Computed values

1. Ti3NbC4 (P-43m): PET-OMat-S (machine-learned potential) volume 13.6 Å³/atom
2. Nb<sub>3</sub>Mo<sub>3</sub>Al<sub>2</sub> (Pmm2, #25), uniaxial strain ε = +0.8% along [100]: PET-MAD-S 1.6 (machine-learned potential) volume 16.4 Å³/atom
3. Zn<sub>6</sub>S<sub>5</sub>Se (P3m1, #156), biaxially strained by -0.75% in the (0001) plane: PET-OMat-S (machine-learned potential) volume 20.5 Å³/atom
4. Cr3Si-type Nb<sub>3</sub>Si, at a pressure of 2 GPa: DFT-PBEsol volume 16.0 Å³/atom [measured: Nb3Si (Pm-3m) at ambient pressure: volume 18.79 Å³/atom (diffraction)]
5. Ag<sub>11</sub>CuSn<sub>4</sub> (Pm, #6): SevenNet-0 (machine-learned potential) volume 19.1 Å³/atom
6. Ba2ZrTiO6 (P4/mmm): PET-MAD-S 1.6+D3(BJ) (machine-learned potential) volume 13.6 Å³/atom
7. MoIrSe2Te2 (P2/m): DFT-PBE volume 22.6 Å³/atom
8. NbZr<sub>2</sub>O<sub>6</sub> (I4/mmm, #139), biaxially strained by +3.6% in the (110) plane: PET-OMat-S (machine-learned potential) volume 11.7 Å³/atom
9. HfReS<sub>2</sub>Te<sub>2</sub> (Imm2, #44), biaxially strained by +1% in the (001) plane: PET-MAD-S 1.6 (machine-learned potential) volume 24.8 Å³/atom
10. tetragonal Nb2WCN2 (No. 107): SevenNet-l3i5 (machine-learned potential) volume 10.9 Å³/atom
11. Ca<sub>3</sub>GeSe<sub>4</sub> (Pmmm, #47): DFT-r2SCAN volume 25.4 Å³/atom
12. NbPtS<sub>4</sub> (P2/m, #10), at a pressure of 1 GPa: GFN1-xTB (tight binding) volume 16.0 Å³/atom
13. W4Mo3 (Fmm2), -0.5% biaxial strain in the (001) plane: DFT-PBEsol volume 15.5 Å³/atom
14. orthorhombic Ag2SO4 (Fddd), -1% biaxial strain in the (100) plane: PET-OMAD-S+D3(BJ) (machine-learned potential) volume 13.0 Å³/atom [measured: unstrained Ag2SO4 (Fddd): volume 13.40 Å³/atom (diffraction)]
15. C (carbon) (R-3m, #166): GFN1-xTB (tight binding) volume 8.7 Å³/atom [measured: C (Fd-3m): volume 5.67 Å³/atom (293 K, diffraction)]
16. cubic double perovskite Ba<sub>2</sub>BiTaO<sub>6</sub>, biaxially strained by +0.8% in the (001) plane: DFT-PBE volume 16.5 Å³/atom
17. AlB<sub>3</sub>N<sub>4</sub> (Imm2, #44): PBE+D3 volume 10.2 Å³/atom
18. Fe<sub>4</sub>Co<sub>3</sub> (R-3m, #166): EAM (force field) volume 11.4 Å³/atom
19. 1T-HfSe2 (P-3m1): DFT (LDA) volume 23.3 Å³/atom
20. TiFe (Pm-3m, #221): revPBE volume 13.2 Å³/atom [measured: volume 13.18 Å³/atom (diffraction)]
21. In<sub>2</sub>SbBi (P-4m2, #115): rev-vdW-DF2 volume 38.5 Å³/atom
22. NbSF<sub>2</sub> (P4/mmm, #123), biaxially strained by -4.5% in the (001) plane: DFT-PBEsol volume 17.6 Å³/atom
23. TiVW (Imma): PET-OMat-S (machine-learned potential) volume 16.1 Å³/atom
24. Hg2SSe (P3m1), +3% biaxial strain in the (0001) plane: Stillinger-Weber (force field) volume 27.4 Å³/atom